DFT results

## hexagonal La2O3 in P-3m1, No. 164, (01-11) facet
DD-RSH-CAM, as a correction to r²SCAN results
remark: about 0.5 eV more on a face of like energy
ionisation energy by DD-RSH-CAM: 6.54 eV
electron affinity by DD-RSH-CAM: 0.22 eV
experiment: La2O3 (P-3m1): electron affinity = 1.9 eV

## SrPdO3 in Pbca
r²SCAN+rVV10 results
shear modulus: 46 GPa
Young's modulus: 117 GPa

## CHf3 in R-3m, No. 166, (10-14) facet
r2SCAN meta-GGA results
work function: 4.20 eV

## As4Ga2MgSi in I-42m, No. 121, Ge-on-As substitution
the study of a defect (r²SCAN, against HSE06's band edges, with one trapped carrier's self-interaction removed) results
defect's formation energy in mid-gap, under the growth that favours it: 1.12 eV

## Ca3O6Te in R-3, No. 148
DFT (PBEsol) results
calculated least direct gap: 3.40 eV

## B2 GaRh in Pm-3m, No. 221, (110) facet
r2SCAN meta-GGA results
work function: 4.93 eV

## As4HgMnO12 in P-31m, No. 162
r²SCAN+U results
density: 6.27 g/cm³
energy above competing phases: 0 meV/atom

## Al2N2Ti3 in R-3m, No. 166
r²SCAN+rVV10 results
bulk modulus: 167 GPa

## FeKO8Si3 in P3, No. 143
r²SCAN+U results
volume: 14.8 Å³/atom

## AgCa2Cu6O24Pt7 in P-1, No. 2
r²SCAN+U results
volume: 10.6 Å³/atom

## SnTe3 in C2/m, No. 12
r²SCAN+rVV10 results
volume: 32.8 Å³/atom

## Cu2S4SnZn in I-42m, No. 121
r²SCANh results
formation energy: -0.61 eV/atom
experiment: Cu2S4SnZn (I-4): formation enthalpy = -467.6 kJ/mol

## Ca2MgPd2 in Immm, No. 71
r2SCAN meta-GGA results
magnetic moment: 0.00 μB/atom

## As3Mo2SbTe4 in P3m1, No. 156
HSE06 hybrid DFT results
calculated least direct gap: 1.22 eV
calculated band gap with spin-orbit coupling: 0.70 eV

## Ba10In12OSe9 in Cm, No. 8
r²SCAN+rVV10 results
calculated band gap: 0.00 eV

## CaNi2O5 in Pmmn, No. 59
r²SCAN+U results
density: 3.84 g/cm³
energy above competing phases: 124 meV/atom

## HgCdO2 in R-3m
derived from HSE06, and from the study of doping limits (r²SCAN, against HSE06's band edges) results
span between the two doping limits: 3.19 eV

## α-AlNaO2
HSE06 hybrid DFT results
magnetic moment: 0.00 μB/atom

## GaGe2Ni6Sb in Pmc21, No. 26
r2SCAN meta-GGA results
volume: 13.2 Å³/atom

## Ba2Al2Si2O8Te in R-3
r2SCAN meta-GGA results
volume: 18.9 Å³/atom

## Mo3O12Y2 in R-3c, No. 167
r²SCAN0 results
formation energy: -2.68 eV/atom

## La3Mg3Ni2Zn in P-62m, No. 189
DFT (PBEsol) results
density: 5.59 g/cm³
states at Fermi level: 0.71 per eV per atom

## CsHf3N4 in R-3m
r2SCAN meta-GGA results
volume: 14.3 Å³/atom

## Ge3LaSc in P63/mmc, No. 194
DFT (PBEsol) results
magnetic moment: 0.00 μB/atom